Simulation summary

At the HSE06 level, InScZn₃Se₆ [R3, no. 146] shows an average electron effective mass of 0.21 m0.
At the SG4 level, In₇N₃As₃Sb [Imm2, no. 44] shows a density of electronic states g(E) within roughly 0.4 eV on either side of the Fermi level of 0.162 states/eV per atom.
According to rSCAN, CaGeCl4 [C2/m] has a reciprocal of the direction-averaged inverse hole effective mass of 1.177 m0.
At the r2SCAN+rVV10 level, C₁₆H₁₁ClO [P1, no. 1] shows an average volume per atom of 9.8 Å³/atom. Experimentally, C16H11ClO (P1) has a volume of 10.22 Å³/atom (100 K, diffraction).
According to HSE12s, Pd₆BBi₂ [Fm3̄m, no. 225] has a calculated band gap of 0.00 eV.
According to r2SCAN, Sn₂IrLa [Cmcm, no. 63] has a density of electronic states g(E) within roughly 0.2 eV on either side of the Fermi level of 0.437 states/eV per atom.
According to OFR2, NbSn₂TiSe₈ [P3m1, no. 156] (under biaxial strain of -3% in the (0001) plane, other dimensions fixed) has a calculated band gap of 0.00 eV.
According to TASK, Bi₂LaIn₂Ag [P3̄m1, no. 164] (lattice parameters set to AgLi₂LaBi₂ values) has a density of electronic states g(E) within roughly 0.2 eV on either side of the Fermi level of 0.509 states/eV per atom.
According to PBEsol, Al₄GaAs₄Sb [Imm2, no. 44] (-1.5% equibiaxial strain in (001)) has an average volume per atom of 23.7 Å³/atom.
At the PBE0 level, Al₂In₄NAs₅ [P3m1, no. 156] (remark: doubtful: the run may have ended in a false, metastable or unconverged electronic or spin state) shows a calculated smallest direct gap of 0.516 eV.
According to PBEsol, PtGe₃Ni₂Si₃ [Amm2, no. 38] (P = 4 GPa) has an average volume per atom of 14.2 Å³/atom.
At the PET-MAD-S 1.6 (machine-learned potential) level, SrYLuF8 [C2/c] shows a Voigt–Reuss–Hill shear modulus of 33.89 GPa, a Hill-averaged Young's modulus of 90.56 GPa, a maximum zone-centre vibrational frequency of the computational cell of 498.8 cm-1, a total energy with respect to the C2-ordered phase of -0.708 meV per atom, a Poisson's ratio (Hill) of 0.336 and a v_L (polycrystal) of 4.832 km/s.
According to SevenNet-0 (machine-learned potential), Ni₅Co₄ [I4/mmm, no. 139] has a single-crystal elastic constant C44 of 104.4 GPa, a Poisson's ratio (Hill) of 0.337, a v_L (polycrystal) of 5.733 km/s, a shear sound speed (polycrystalline) of 2.845 km/s and a Debye characteristic temperature from elastic data of 428.9 K.
According to PBEsol+SOC, PtIrBa₂O₆ [Fm3̄m, no. 225] has a density of electronic states g(E) within roughly 0.2 eV on either side of the Fermi level of 0.657 states/eV per atom.
At the r2SCAN level, In4Al3As4Sb3 [R3m] shows an average volume per atom of 28.8 Å³/atom.
According to PET-OMAD-S+D3(BJ) (machine-learned potential), GaInLi₂Se₂Te₂ [Aem2, no. 39] has a shear sound speed (polycrystalline) of 1.512 km/s and a Debye characteristic temperature from elastic data of 170.2 K.
At the rVV10 level, CH₄N₂S [Pmc2₁, no. 26] shows a calculated band gap of 3.13 eV.
At the r2SCAN+rVV10 level, CrBiCl₆ [C2, no. 5] shows a formation energy of -1.38 eV/atom.
According to PET-MAD-S 1.6 (machine-learned potential), GeSc₂S₄ [C2/m, no. 12] has a min. optical phonon freq. at Γ (imag. as negative) of 35.73 cm-1.
According to r2SCAN, MoHfTi₂C₄ [C2/m, no. 12] (+1.5% equibiaxial strain in (001)) has a maximum first-shell Mo–neighbour separation r_max of 2.235 Å and a strain perpendicular to the (001) plane of -0.732 %.
According to r2SCAN, ZrSiS [P4/nmm, no. 129] has a min. optical phonon freq. at Γ (imag. as negative) of 130.8 cm-1.
According to AM05, MoSTe [Imma, no. 74] (remark: doubtful: it includes the strain energy of another functional's geometry) has a formation energy of -0.04 eV/atom.
At the r2SCAN level, PdWTa₆ [I4/mmm, no. 139] shows a density ρ of 16.51 g/cm^3, an avg. NN distance r_NN of 2.808 Å, a lattice parameter along the a axis of 4.562 Å, a c-axis lattice parameter of 13.30 Å and an average Ta-site bond length (14 nearest neighbors) of 3.014 Å.
At the rVV10 level, monoclinic benzene (C6H6) [P21/c] (-1.5% biaxial strain in the (001) plane) (remark: doubtful) shows a reciprocal of the direction-averaged inverse hole effective mass of 2.434 m0.
At the PBEsol level, Sn₂AlNi₉ [I4/mmm, no. 139] (I4/mmm-ordered, unlike-pair fraction 56%) shows a formation energy of -0.29 eV/atom.
At the HSE06 level, InCd₂AgSe₄ [Cm, no. 8] shows a calculated band gap of 0.74 eV.
According to PET-OMat-S+D3(BJ) (machine-learned potential), ZnHg₄Se₄Te [Imm2, no. 44] has a formation energy of -0.21 eV/atom.
At the r2SCAN level, HfOS [P213] (+3% uniaxial strain along [001], other dimensions held) shows an elastic strain energy of 9.535 meV per atom and an axial stress under uniaxial loading (tensile positive) of 6.519 GPa.
At the r2SCAN level, AlCdAg₆ [P4/mmm, no. 123] shows a bulk modulus B of 102 GPa.
At the HSE06 level, a free-standing 2D crystal of MoNb₂S₆ (remark: doubtful: this k-mesh is coarse for a metal) shows a work function φ of 6.31 eV.
According to HSE06, Al₄AgCo₂Ir [R3̄m, no. 166] (lattice parameters set to IrCo₂NiAl₄ values) has a density of electronic states g(E) within roughly 0.2 eV on either side of the Fermi level of 0.482 states/eV per atom.
According to PET-OMat-S (machine-learned potential), Ta₂SnSe₄ [C2/m, no. 12] has an average volume per atom of 23.4 Å³/atom.